Computed values

LiBiCdCl6 in R3, No. 146; r²SCAN+rVV10; volume: 25.1 Å³/atom
Ta3Ni4Sn4 in I-42m, No. 121; r2SCAN meta-GGA; volume: 18.9 Å³/atom
rock-salt TaC; r²SCAN+rVV10; volume: 11.1 Å³/atom; vs expt.: volume 11.04 Å³/atom (diffraction)
delafossite LaCuO2 in R-3m, No. 166; r²SCAN+rVV10; volume: 17.9 Å³/atom; vs expt.: volume 18.10 Å³/atom (diffraction)